mBEEF gives ordered W0.5Mo0.5O3 (R3m) ([0001] axis strained uniaxially by -1%) a mean atomic volume of 14.1 Å³ per atom.

DFT-LDA gives TiNi3Li2 (P4/mmm) a mean atomic volume of 11.1 Å³ per atom.

In the lab, unstrained MgTe (P63mc) shows a volume of 32.42 Å³/atom (diffraction). MACE-MPA-0+D3(BJ) (machine-learned potential) predicts that MgTe (R-3m) ((0001) biaxial strain, ε = +1%) has a mean atomic volume of 32.4 Å³ per atom.

r2SCAN+rVV10 predicts that Ca2Rh3Cu (R-3m) has a mean atomic volume of 17.0 Å³ per atom.

rev-vdW-DF2 gives Ta2NiAl3 (P6_3/mmc) a mean atomic volume of 14.7 Å³ per atom.

PET-MAD-S 1.6 (machine-learned potential) predicts that Cd5HgS6 (P3m1) has a mean atomic volume of 25.5 Å³ per atom.

HSE gives Ca3Ga2As4 (C2/c) a mean atomic volume of 24.4 Å³ per atom.

Experimentally, unstrained NbRu2Al (Fm-3m) has a volume of 14.43 Å³/atom (diffraction). HSE gives NbRu2Al (Fm-3m) ([111] axis strained uniaxially by +0.5%) a mean atomic volume of 14.4 Å³ per atom.

HSE03 gives Fe2O5 (C2/m) (remark: not the ground state; doubtful) a mean atomic volume of 10.7 Å³ per atom.

HSE predicts that HgIn4As4Se (R3m) has a mean atomic volume of 28.7 Å³ per atom.

GGA-PBEsol gives KSeO2F (P2_1/m) ([100] axis strained uniaxially by -0.8%) a mean atomic volume of 18.2 Å³ per atom.

r2SCAN+SOC gives MgCdHg2Te4 (P3m1) a mean atomic volume of 34.9 Å³ per atom.